DFT results

* wurtzite lithium chloride: the RPA on a second structure type (on r2SCAN's orbitals) relative energy of the rock-salt form by the RPA -5 meV per atom
* AgIn3P2Te2 [P-4m2]: GW (G0W0@r2SCAN) calculated band gap 0.72 eV
* A15 Mo3Os [#223]: r²SCAN bulk modulus 305 GPa
* Au7Pd5 [#12]: r²SCAN formation energy -0.08 eV/atom
* α-sodium ferrite, transition: Néel: HSE06 fit to orders mean-field Néel temperature by the fit to orders in HSE06 135 K, Curie-Weiss temperature by the fit to orders in HSE06 131 K, magnon bandwidth by the fit to orders in HSE06 22 meV, magnon speed by the fit to orders in HSE06 0.4 km/s
* tetragonal spinel copper chromite: HSE06 volume 10.2 Å³/atom; vs observed: volume = 10.10 Å³/atom (293 K, diffraction)
* Ba5Bi2O2 [#123]: r2SCAN+rVV10 formation energy -1.93 eV/atom
* Cu2SnZr [#194]: r²SCAN net magnetic moment 0.00 μB/atom
* Fe8Al3 [R-3m]: r2SCAN with spin-orbit coupling, self-consistent self-consistent anisotropy constant K in r2SCAN 0.65 MJ/m³, self-consistent anisotropy energy per magnetic atom in r2SCAN 0.068 meV
* TaS3 (tantalum trisulfide) [#12], (40-1) surface plane: r2SCAN+rVV10 (remark: perhaps lowered by a distortion) surface energy 0.29 J/m2
* FeO (iron(II) oxide) [#12]: HSE06 volume 10.2 Å³/atom; vs observed: FeO (R-3m): volume = 10.07 Å³/atom (8 K, diffraction)
* Mn4Sc4Si7 [#139]: r²SCAN formation energy -0.61 eV/atom
* Cr3Te6Tl2 [#12]: r2SCAN+rVV10 volume 29.5 Å³/atom
* Ba6S8Zr [#225]: r2SCAN+rVV10 net magnetic moment 0.00 μB/atom
* FeMg2NdO6 [#7]: r²SCAN (remark: 4f moments left out) largest atomic moment 2.34 μB, magnetisation 0.00 T, lead of parallel spins over the best other order -6 meV per magnetic atom
* EuGe2-type calcium disilicide (01-11) [#164]: r²SCAN surface energy 0.69 J/m2
* antifluorite sodium telluride: r2SCAN+rVV10 formation energy -1.10 eV/atom; vs observed: formation enthalpy = -349.4 kJ/mol (298 K)
* CrB-type niobium monoboride: r²SCAN volume 11.4 Å³/atom; vs observed: volume = 11.39 Å³/atom (diffraction)
* Heusler AlCo2Zr: r²SCAN largest atomic moment 1.26 μB, magnetisation 0.00 T, size of the spin polarisation at Fermi level 0.00 %, lead of parallel spins over the best other order -52 meV per magnetic atom; vs observed: saturation moment per atom = 0.152 μB (L2_1)
* KLiS3Zr [#63]: derived from DFT (r2SCAN) band gap of the r2SCAN run from which G0W0 starts 1.67 eV
* NiAs-type MnSb [P63/mmc]: r²SCAN shear modulus 34 GPa, Young's modulus 84 GPa
* CaP2Zn2 [#164]: diffusion Monte Carlo on cohesion (with LDA's fixed nodes) cohesive energy by diffusion Monte Carlo 2.92 eV per atom
* SeTe [#152]: diffusion Monte Carlo on cohesion (with LDA's fixed nodes) cohesive energy by diffusion Monte Carlo 2.434 eV per atom
* SbSnZr [#129]: r²SCAN net magnetic moment 0.00 μB/atom
* O12V5 [#14]: r2SCAN+U (remark: the magnetic order is undecided) largest atomic moment 0.69 μB, magnetisation 0.05 T, lead of parallel spins over the best other order 0.0 meV per magnetic atom
* AsTe3V3 [#176]: r2SCAN+rVV10 volume 23.6 Å³/atom
* AlCo4Fe3 [#123]: r2SCAN+DMFT at 600 K with a fixed double counting magnetic ions' share of the states at the poorer edge of the gap by DMFT, taken as 0 if there is no gap or a wide band sets it 0.00 %
* HgNaSb (10-12) [#186]: r²SCAN (remark: perhaps lowered by a distortion) surface energy 0.44 J/m2
* Heusler MnNi2Sb (331) [#225]: r²SCAN work function 4.58 eV
* Co3Mn2Si [#194]: r²SCAN bulk modulus 165 GPa
* calcite-type vanadium borate: G0W0@HSE06 least direct gap within one spin by G0W0 from HSE06 3.66 eV, splitting of the conduction edge between the spins by G0W0 from HSE06 1.25 eV, band gap by G0W0 from HSE06 3.59 eV, splitting of the valence edge between the spins by G0W0 from HSE06 2.12 eV
* Bi2Ga4O9 [Pbam]: r²SCAN bulk modulus 104 GPa; vs observed: bulk modulus = 102 GPa (synchrotron powder XRD in diamond anvil cell)